We ran DFT (r2SCAN) on dolomite CaMgC2O6 (R-3) ([11-20] axis strained uniaxially by +1.6%) (remark: doubtful: two programs disagree under PBEsol) and found that its conduction-band effective mass is 1.65 m₀.

We ran DFT-PBEsol on Ag4Sn (R-3m) and found that its a-axis length is 3.016 Å, its unit-cell edge length c is 34.96 Å, its calculated density is 9.950 g/cm3 and its mean distance to the closest neighbouring atom is 2.875 Å. Measurements on Ag4Sn (Mg type (hP2), P63/mmc) find a density of 10 g/cm³.

When Ca2Ga2O5 (Ima2) (+2.4% uniaxial strain along [010], other dimensions held) is calculated with DFT (r2SCAN), the onset of the high-absorption region (α ≥ 10/μm) is 4.771 eV, the reflectance R at λ = 589 nm is 10.26 %, the index of refraction at 589 nm is 1.943, the extinction coefficient κ (λ = 589 nm) is 0.000, the index of refraction at 193 nm is 2.349 and the extinction coefficient κ (λ = 193 nm) is 0.453.

We ran hybrid DFT (HSE06) on antiperovskite Li3SeH (-0.5% (111) biaxial strain) and found that its a-axis length is 3.906 Å, its calculated density is 2.809 g/cm3, its mean distance to the closest neighbouring atom is 2.114 Å, its shortest H–X distance (X in the first shell) is 1.953 Å, its maximum first-shell H–neighbour separation r_max is 1.953 Å and its out-of-plane strain normal to (111) is 0.056 %. Experiment gives unstrained Li3SeH (cubic antiperovskite, Pm-3m) a = 3.974 Å (300 K, powder XRD).

When KAlSe2 (I-42d) (at 2 GPa) is calculated with evGW@r2SCAN, the theoretical Eg (direct) is 4.923 eV.

We ran DFT-PBEsol on IrMn7 (Fm-3m) and found that its volume per atom is 10.9 Å³ per atom.

When Zr2Si (dizirconium silicide) (I4/mcm) ([001] axis strained uniaxially by +1.5%) is calculated with MACE-MPA-0 (machine-learned potential), the total energy per atom referenced to zero strain is 2.093 meV per atom and the longitudinal stress in uniaxial tension (+) or compression (−) is 2.287 GPa.

We ran mBJ on SrSnO3 (strontium stannate) (Imma) (+1% (100) biaxial strain) and found that its theoretical VBM–CBM gap is 3.28 eV. Experimentally, unstrained SrSnO3 (Pnma) has an optical gap of 4.1 eV (roughly, an indirect gap, at an unstated temperature).

When PtN2O2 (R-3m) is calculated with rev-vdW-DF2, the volume per atom is 13.7 Å³ per atom.

When TaRh (Pm-3m) (with the lattice vectors of ScRh) is calculated with DFT (r2SCAN), the mean distance to the closest neighbouring atom is 2.786 Å and the average distance from the Ta site to its 8 nearest neighbors is 2.786 Å.

When C4H3BrN2 (P2_1/c) (at 3 GPa) is calculated with rVV10, the conduction-band effective mass is 3.56 m₀.

When TiMnPtZn (I-4m2) is calculated with OFR2, the theoretical VBM–CBM gap is 0.00 eV.

When RuNiPtGa (F-43m) (with the lattice vectors of RuNiPtAl) is calculated with WC, the electronic density of states near the Fermi level (within about 0.2 eV) is 1.441 states/eV per atom, the ⟨vF⟩ is 1.676 10⁵ m/s and the maximum atom-resolved spin moment is 0.000 μB.

We ran WC on a sheet of GaB3N2P2 (+2% uniaxial strain in its plane, at right angles to a shortest lattice vector) (remark: doubtful) and found that its IP is 5.15 eV.

When BaPbHfNbO6 (I-4m2) is calculated with vdW-DF3-opt1 (remark: doubtful: the average over energy may be far from the value at the Fermi level itself, and can even change the other way), the electronic density of states near the Fermi level (within about 0.4 eV) is 0.320 states/eV per atom.

We ran DFT-PBEsol on MnFe5PtNi (Amm2) and found that its volume per atom is 11.9 Å³ per atom.

We ran DFT (r2SCAN) on beta-Y2NCl3 (C2/m) ([010] axis strained uniaxially by -1.2%) and found that its a-axis length is 15.88 Å, its b is 3.780 Å, its unit-cell edge length c is 10.57 Å, its calculated density is 3.618 g/cm3, its mean distance to the closest neighbouring atom is 2.499 Å and its shortest N–X distance (X in the first shell) is 2.235 Å.

When W3Se2Te4 (P-6m2) is calculated with rVV10, the volume per atom is 25.4 Å³ per atom.

We ran SG4 on Li6PO5Br (F-43m) and found that its Voigt–Reuss–Hill shear modulus is 33.84 GPa, its aggregate Young's modulus Y (VRH) is 85.75 GPa, its single-crystal elastic constant C11 is 102.5 GPa, its single-crystal elastic constant C12 is 40.70 GPa and its single-crystal elastic constant C44 is 35.97 GPa.

We ran SG4 on Y3Pd2Cd (P4/mmm) and found that its theoretical VBM–CBM gap is 0.00 eV.

When MgIn2GeN4 (I-42m) is calculated with TASK, the hole effective mass mh* harmonically averaged over directions is 0.405 m₀.

We ran DFT (r2SCAN) on Sr2AuAl (R3m) and found that its theoretical VBM–CBM gap is 0.00 eV.

We ran DFT (r2SCAN) on MnFe8Pd3 (Pmmm) and found that its min. optical phonon freq. at Γ (imag. as negative) is 104.3 cm-1.

We ran vdW-DF2 on Sc2IrNi2Pt (C2/c) and found that its electronic density of states near the Fermi level (within about 0.4 eV) is 0.862 states/eV per atom.

When CoNiGeSi (Pm) ((001) in-plane biaxial strain of +1%, no out-of-plane cell relaxation) is calculated with DFT (r2SCAN), the electronic density of states near the Fermi level (within about 0.2 eV) is 0.319 states/eV per atom, the total energy per atom referenced to zero strain is 3.146 meV per atom and the ⟨σ∥⟩ (tension positive) is 4.090 GPa.

When Li2MgSnSe4 (I-4) is calculated with DFT (LDA), the volume per atom is 24.8 Å³ per atom.

When Sn3S2Se4 (P3m1) is calculated with HSEsol, the theoretical Eg (direct) is 1.657 eV.

When Sc5RhZn4 (P4/mmm) is calculated with PBEsol+DMFT, the maximum long-time d-shell magnetic moment in the paramagnetic phase is 0.068 μB, the max. d-shell μ_inst is 1.188 μB and the quasiparticle mass enhancement is 1.009.

When L12 YPt3 (Pm-3m) is calculated with PET-OMAD-S (machine-learned potential), the volume per atom is 16.7 Å³ per atom. In experiments on it, the volume is 16.93 Å³/atom (diffraction).

When AsSb (P63mc) is calculated with vdW-DF3-opt1, the electronic density of states near the Fermi level (within about 0.2 eV) is 0.364 states/eV per atom and the ⟨vF⟩ is 4.099 10⁵ m/s.

When RuPdNi2B2 (Fmm2) (-1.6% biaxial strain in the (010) plane) is calculated with OFR2 (remark: doubtful: the average over energy may be far from the value at the Fermi level itself, and can even change the other way), the electronic density of states near the Fermi level (within about 0.2 eV) is 0.460 states/eV per atom.

We ran HISS on W2Re2S7Te (Pm) and found that its theoretical VBM–CBM gap is 0.00 eV.